DFT results

At the DFT-PBE level, the (010) surface of Al5PAs3Sb in Imm2 (4.1 Å film) shows an electron affinity (EA) of 3.68 eV.
At the DFT-PBEsol level, tetragonal AlRu2Ta in P4/mmm shows a cell length a of 3.088 Å, a lattice parameter c of 6.044 Å, a density ρ of 11.82 g cm⁻³, a mean nearest-neighbor separation of 2.647 Å and a minimum atomic pair distance r_min of 2.639 Å.
According to MS2, tetragonal TiHfPbSrO6 in I-4 has a calculated band gap of 2.82 eV.
According to DFT-PBE, the (001) surface of TiVSi4 in P2/c (6.1 Å film) has an electronic density of states near the Fermi level (within about 0.2 eV) of 0.642 states/eV per atom, a near-EF spin polarization of 14.26 % and a maximum atom-resolved spin moment of 1.093 Bohr magnetons.
At the revPBE+D3(BJ) level, monoclinic ordered MgS0.5Se0.5 in Cm shows a calculated max. energy gap near EF of 3.158 eV and a calculated occupied-unoccupied gap of 3.158 eV.
At the DFT-PBEsol level, TaSiC2 in P3m1 shows a cell length a of 3.191 Å and a lattice parameter c of 16.46 Å.
According to r2SCAN+rVV10, an ultrathin sheet of orthorhombic Sn3CuO4 in Pmm2 (1 layer) has an electronic density of states near the Fermi level (within about 0.2 eV) of 0.091 states/eV per atom.
According to LAK, LuPtSn in P-62m has a calculated band gap of 0.00 eV.
According to DFT-r2SCAN, the (101) surface of Th3Si2 in P4/mbm (5.4 Å film) has a surface energy γ of 1.56 J/m2.
According to PET-OMat-S (machine-learned potential), trigonal titanium monoaluminide in P-3m1 has an E_form of -0.15 eV atom⁻¹. Measurements on TiAl (P4/mmm) find a formation enthalpy of -72.7 kJ/mol.
According to DFT-PBE, the (100) facet of rutile-type iridium(IV) oxide (9.0 Å film) has an electronic density of states near the Fermi level (within about 0.2 eV) of 0.705 states/eV per atom.
At the DFT-PBE level, monoclinic PbSbS2Br in C2/m shows a calculated band gap of 1.15 eV.